First-principles data

We ran r2SCAN+rVV10 on RbPaF6 [Cmme, #67] and found that its average volume per atom is 17.4 Å³/atom. Experimentally, RbPaF6 (Cmme) has a volume of 17.73 Å³/atom (diffraction).

We ran DFT-r2SCAN on K2CuIO6 [P-3m1, #164] and found that its average volume per atom is 15.5 Å³/atom.

When Sr2Ru3PdAs4 [C222, #21] is calculated with DFT-r2SCAN, the average volume per atom is 20.3 Å³/atom.

We ran DFT-r2SCAN on Eu2Rh5B4 [Fmmm, #69] and found that its average volume per atom is 13.9 Å³/atom. Experiment gives it a volume of 13.91 Å³/atom (diffraction).